Calculated properties

| crystal | space group | system | functional | remark | result | experiment |
|---|---|---|---|---|---|---|
| Sc2BiS | R-3m | W substituting for Bi, 1 in 7 | DFT-HSE06 | - | density of states within about 0.4 eV of the Fermi level 0.460 states/eV per atom | - |
| CdHg4Zn3Te8 | Cmm2 | neutral Zn-on-Hg antisite (site 1 of 3), 32-atom cell, from the pure elements | MACE-MPA-0 (machine-learned potential) | - | formation energy -0.56 eV | - |
| MoPt2-type WPt2 | - | W-site In, substitution level 1/9 | DFT-HSE06 | - | density of states within about 0.4 eV of the Fermi level 0.395 states/eV per atom | - |
| SrIrZn2 | R-3m | - | DFT-PBEsol | - | bulk modulus 73 GPa | - |
| Zn4S2SeTe | P-4m2 | S-site As, substitution level 1/8 | vdW-DF2 | - | calculated widest gap near the Fermi level 0.841 eV; calculated gap between filled and empty levels 0.000 eV | - |
| SrYGa4 | I-4m2 | (100) surface, 4.2 Å film | r²SCAN+SOC | doubtful: it includes the strain energy of another functional's geometry | surface energy 1.04 J/m2 | - |
| ScRuNiZn | F-43m | Sc-site Hf, substitution level 1/8 | r²SCAN+SOC | doubtful: it includes the strain energy of another functional's geometry | substitution energy -0.54 eV | - |
| In4GaAs4Sb | Imm2 | (010)-oriented surface, d_slab = 8.6 Å | DFT-PBEsol | - | ionization potential 4.65 eV | - |
| Ir2Co | C2/m | (001) surface, 12.0 Å film | DFT-HSE06 | - | density of states within about 0.2 eV of the Fermi level 0.561 states/eV per atom; spin polarisation near the Fermi level -7.18 %; largest spin moment on one atom 2.446 μB | - |
| Ag7Te3Se | Cm | neutral vacancy on the Ag sublattice (site 5 of 5), 33-atom supercell | DFT-HSE06 | - | density of states within about 0.4 eV of the Fermi level 0.351 states/eV per atom | - |
| LiBr | - | thin film exposing the (11-20) face, thickness ≈ 8 Å, F substituted for the outermost Br | DFT-PBEsol | - | calculated band gap 4.87 eV | - |
| PtCu2 | P-3m1 | (11-20) surface, 6.7 Å film | r²SCAN+SOC | - | density of states within about 0.2 eV of the Fermi level 0.498 states/eV per atom | - |
| MgHg4STe4 | I-4m2 | (100) surface, 4.5 Å film | DFT-r2SCAN | - | surface energy 0.16 J/m2 | - |
| RbKNaSb | F-43m | (110)-oriented surface, d_slab = 14.4 Å | MS2 | doubtful: it includes the strain energy of another functional's geometry | surface energy 0.26 J/m2 | - |
| W5As4 | - | thin film exposing the (110) face, thickness ≈ 14 Å, Sb substituted for the outermost As | DFT-HSE06 | - | density of states within about 0.2 eV of the Fermi level 0.383 states/eV per atom | - |
| ZnO | R3m | (11-20)-oriented surface, d_slab = 6.4 Å | r²SCAN+D3(BJ)-ATM | - | electron affinity 4.34 eV | ZnO (P63mc): electron affinity = 4.38 eV ((11-20) face) |
| Pt2PdNi3 | P3m1 | - | PET-OMat-S (machine-learned potential) | - | volume 13.4 Å³/atom | - |
| HfTi3Ir2Al16 | I4mm | - | DFT-r2SCAN | - | volume 16.2 Å³/atom | - |
| Zr4V2C3N3 | P3m1 | vanadium-site Mo (next to 6 N), substitution level 1/6 | r²SCAN+rVV10 | - | substitution energy 1.31 eV | - |
| CaMn2SnO6 | R3 | Sn-site In, substitution level 1/4 | DFT-PBEsol | - | net spin moment of the cell 31 μB; largest spin moment on one atom 3.498 μB | - |
| Ba2Ag | - | thin film exposing the (100) face, approximately 12 Å thick | AM05 | - | density of states within about 0.2 eV of the Fermi level 0.822 states/eV per atom | - |
| Na2AcSbTe4 | P2/m | - | DFT-PBEsol | - | calculated widest gap near the Fermi level 0.821 eV; calculated gap between filled and empty levels 0.821 eV | - |
| TaO2 | I4_1/a | - | DFT-HSE06 | - | calculated band gap 1.12 eV | TaO2 (P42/mnm): band gap = 0.3 eV (film, spectroscopic ellipsometry) |
| Mg4Zn4S5Se3 | P3m1 | Zn-site Cu (site 4 of 4), substitution level 1/12 | vdW-DF2 | doubtful: the moment doesn't fit the electron count, so bands are partly filled on this k-mesh | net spin moment of the cell 0.556 μB; largest spin moment on one atom 0.166 μB | - |
| ScPtPdIn | F-43m | (110)-oriented surface, d_slab = 4.6 Å | DFT-HSE06 | - | calculated band gap 0.00 eV | - |
| Sn2PtS2Se4 | P3m1 | neutral vacancy on the S sublattice (next to 3 Sn), vs. pure elements, 36 atoms/cell | rev-vdW-DF2 | doubtful: it includes the strain energy of another functional's geometry | formation energy 1.42 eV | - |
| In4Bi3 | R-3 | - | SG4 | - | density of states within about 0.4 eV of the Fermi level 0.477 states/eV per atom | - |
| Sr2PdGe2 | C2/m | neutral vacancy on the Ge sublattice (9-fold site), 30-atom supercell | DFT-HSE06 | - | density of states within about 0.4 eV of the Fermi level 0.418 states/eV per atom | - |
| Rh2CuGe | Fm-3m | Rh-site Ir, substitution level 1/16 | r²SCAN+rVV10 | - | density of states within about 0.4 eV of the Fermi level 0.398 states/eV per atom | - |
| Pt4Sn | Imma | (001)-oriented surface, d_slab = 22.0 Å | DFT-r2SCAN | - | work function 5.04 eV | - |
| Cr4Rh4Ni5 | I4/m | (110)-oriented surface, d_slab = 6.5 Å | DFT-r2SCAN | - | density of states within about 0.2 eV of the Fermi level 0.986 states/eV per atom; spin polarisation near the Fermi level 58.94 %; largest spin moment on one atom 3.174 μB | - |
| Cd6SnO8 | Fm-3m | neutral interstitial H atom, vs. pure elements, 30 atoms/cell | PET-MAD-S 1.6 (machine-learned potential) | - | formation energy -0.39 eV | - |